DFT results

Calculations on a PtPdSi2(001) slab in P21/m, no. 11 (slab thickness = 6.1 Å) with DFT (PBE) yield a surface energy of 1.51 J m⁻².
Calculations on PbCdTe2 in R-3m, no. 166 with PET-OMat-S (machine-learned potential) yield a cell volume per atom of 32.0 Å^3/atom.
Calculations on KAgSiO3 in C2/c with DFT (PBEsol) yield a cell volume per atom of 14.1 Å^3/atom.
With r2SCAN+D4, we obtain for neutral H at an interstitial site in dhcp aluminum (supercell of 48 atoms) a DOS within ~0.4 eV of EF of 0.326 states/eV per atom.
Calculations on a N-on-O substitution (next to 2 Sn) in Ba2ZrSnO6 in P4/mmm, no. 123 (16.7% N doping) with DFT (r2SCAN) yield a net spin magnetization integrated over the cell of 1 μ_B.
Measurements on BiVO4 (Pbcn) find a volume of 13.44 Å³/atom (diffraction). Calculations on tetragonal scheelite bismuth vanadate with DFT (r2SCAN) yield a cell volume per atom of 12.7 Å^3/atom.
With DFT (PBEsol), we obtain for a hexagonal niobium disilicide(0001) slab (slab thickness = 4.4 Å) a DOS within ~0.2 eV of EF of 0.769 states/eV per atom.
With rSCAN, we obtain for a Ta-on-W substitution in WAl4 in I4/m, no. 87 (1 of 5 replaced) (remark: doubtful: it includes the strain energy of another functional's geometry) a substitutional energy of -0.33 eV.
With DFT-LDA, we obtain for a neutral As vacancy defect in pyrite-type palladium diarsenide (supercell of 24 atoms) a mean radial shift ⟨Δr⟩ of the defect's first neighbours (negative if inward) of -0.094 Å and a maximum host-atom displacement of 0.438 Å.
Calculations on ordered SnS1.75Se0.25 in P3m1, no. 156 with DFT-LDA yield a calculated maximum gap around the Fermi energy of 0.497 eV and a calculated energy gap between occupied and unoccupied states of 0.497 eV.
Measurements on Fe0.3333Co0.3333Ni0.3333 (alloy, Fm-3m) find a saturation moment per atom of 1.7 μB (5 K, SQUID magnetometry). Calculations on FeCoNi in Imm2, no. 44 with DFT-LDA yield a net magnetic moment μ of 1.33 Bohr magnetons per atom.
With DFT (PBE), we obtain for a TaNb2HfC3(11-20) slab in R3m, no. 160 (slab thickness = 6.3 Å) a surface energy of 3.00 J m⁻².
Calculations on a neutral Ag vacancy defect (site 2 of 3) in Ag3Cu3Sn2 in Pm, no. 6 (relative to the pure elements, supercell of 32 atoms) with PET-OMat-S (machine-learned potential) yield a defect formation energy of 0.13 eV.
With DFT-LDA, we obtain for a MoGeSi(110) slab in I4mm, no. 107 (slab thickness = 4.6 Å) a DOS within ~0.2 eV of EF of 0.750 states/eV per atom.
Experimentally, bulk HfN (Fm-3m) has a band gap of 0 eV (a metal, no gap). Calculations on a rock-salt hafnium nitride(001) slab (slab thickness = 6.8 Å) with RPBE yield a calculated electronic band gap of 0.00 eV.
Calculations on a neutral La-on-Sc antisite in orthorhombic LaScO3 in Pnma (40-atom cell) with DFT (PBEsol) yield a mean radial shift ⟨Δr⟩ of the defect's first neighbours (negative if inward) of 0.187 Å and a maximum host-atom displacement of 0.264 Å.
Calculations on Zn6SeSTe4 in C222, no. 21 with DFT (PBE) yield a cell volume per atom of 26.8 Å^3/atom.
With DFT (PBE), we obtain for InB3P2Sb2 in Pm, no. 6 a cell length a of 5.460 Å, a unit-cell edge length b of 3.344 Å, a c-axis lattice parameter of 8.363 Å and a lattice parameter β (conventional cell) of 108.9 degrees.
Calculations on a neutral Ba vacancy defect in Ba2SrWO6 in R-3, no. 148 (supercell of 30 atoms) with DFT (PBEsol) yield a calculated maximum gap around the Fermi energy of 3.060 eV and a calculated energy gap between occupied and unoccupied states of 0.000 eV.
With DFT (PBE), we obtain for WTa in Cmmm a DOS within ~0.2 eV of EF of 0.716 states/eV per atom and an average Fermi velocity of 6.649 10⁵ m/s.
With DFT (PBEsol), we obtain for Mg2SnSiO6 in Cc a ρ_calc of 4.353 g cm⁻³, an average nearest-neighbour interatomic distance of 1.835 Å, a cell length a of 9.781 Å, a unit-cell edge length b of 8.876 Å, a c-axis lattice parameter of 5.203 Å and a lattice parameter β (conventional cell) of 100.2 degrees.
With AM05, we obtain for a (001) surface slab of ordered PtGe0.5Si0.5 (thickness ≈ 7 Å, indices referred to the ordered cell, V substituted for the outermost Ge) a net magnetic moment μ of 0.26 Bohr magnetons per atom.
Calculations on the (110) surface of CoNi3B2 in Fmm2 (5.4 Å film) with DFT (PBE) yield a DOS within ~0.2 eV of EF of 0.950 states/eV per atom, a near-EF spin polarization of -26.24 % and a largest local spin magnetic moment μ_spin of 1.003 μ_B.
With hybrid DFT (HSE06), we obtain for an ordered Sc0.5In0.5N(110) slab in P4/mmm, no. 123 (slab thickness = 4.6 Å) a CBM depth below vacuum of 3.45 eV.